Calculated properties

According to r²SCAN+rVV10, corrected for spin-orbit coupling, BiMnO$_3$ (C2/c) has a heat of formation of -1.66 eV atom⁻¹.
As measured, GdIr2 (Fd-3m) has a = 7.55 Å (C15 Cu2Mg type). According to PBE0, cubic Laves phase GdIr$_2$ has a lattice parameter along the a axis of 7.552 Å.
According to DFT-PBE, TiOBr (Pmmn) (remark: it relaxed far from the starting structure) has a heat of formation of -2.14 eV atom⁻¹.
At the AM05 level, Fe3Al2Si3O12 (Ia-3d) shows a m$_{spin}$(Fe) of 3.44 Bohr magnetons.
Experiment gives Y3Sc2Al3O12 (Ia-3d) a band gap of 6.0 eV (garnet, 298 K). At the LC-ωPBE level, YSAG (Y$_3$Sc$_2$Al$_3$O$_{12}$) (geometry: r2SCAN) shows a theoretical bandgap energy of 11.74 eV.
According to CAM-B3LYP, pyrophanite (MnTiO$_3$) (R$\bar{3}$) (using the r2SCAN+U-optimized structure) has a theoretical lowest direct bandgap of 6.73 eV.
According to vdW-DF2, TbB$_4$ (P4/mbm) has a heat of formation of -0.55 eV atom⁻¹.
Measurements on Hf3N4 (I-43d) find a band gap of 1.8 eV (cubic (c-Hf3N4)). At the r²SCANh level, cubic Hf3N4 (I-43d) shows a theoretical bandgap energy of 1.96 eV.
According to PBE0, Na$_2$CdGe$_2$S$_6$ (Cc) has a lattice parameter along the a axis of 7.436 Å, a length of lattice vector b of 12.708 Å, a unit cell dimension c of 11.678 Å and a lattice angle β of 98.94 deg.
Experimentally, NiI2 (R-3m) has an ordered moment of 1.6 μB (for Ni, at 4.2 K). At the HSEsol level, CdCl2-type NiI$_2$ (R$\bar{3}$m) shows a m$_{spin}$(Ni) of 1.50 Bohr magnetons.
In the lab, Cs2CdGe3S8 (P212121) shows a volume of 28.32 Å³/atom (293 K, diffraction). According to vdW-DF2, Cs$_2$CdGe$_3$S$_8$ (P2$_1$2$_1$2$_1$) has a mean atomic volume of 31.3 Å^3/atom.
Experimentally, GaAs (F-43m) has a band gap of 1.42 eV (300 K, bulk). At the hybrid DFT (HSE06) level, zinc-blende GaAs (F$\bar{4}$3m) (geometry: r2SCAN) shows a theoretical bandgap energy of 1.36 eV.
According to revTPSS, NaOsO$_3$ (Pnma) has a mean atomic volume of 11.0 Å^3/atom.
Experiment gives MgB4 (Pnma) a formation enthalpy of -105.02 kJ/mol (powder, 298.15 K, equilibrium pressure). According to optB86b-vdW, MgB$_4$ (Pnma) has a heat of formation of -0.15 eV atom⁻¹.
In experiments on K2Zn(CN)4 (Fd-3m), the formation enthalpy is -100 kJ/mol (298 K). According to r²SCANh, K$_2$Zn(CN)$_4$ (Fd$\bar{3}$m) has a heat of formation of -0.20 eV atom⁻¹.
When ZrB12 (Fm-3m) is measured, the C11 is 443 GPa (low-temperature measurement) and the C12 is 129 GPa (low-temperature measurement). According to r²SCAN+rVV10, ZrB$_{12}$ (Fm$\bar{3}$m) has an isotropic shear modulus of 218 GPa, a tensile modulus (isotropic) of 502 GPa, an aggregate Poisson's ratio of 0.153, a C$_{11}$ of 452 GPa, a C$_{12}$ of 135 GPa and a C$_{13}$ of 135 GPa.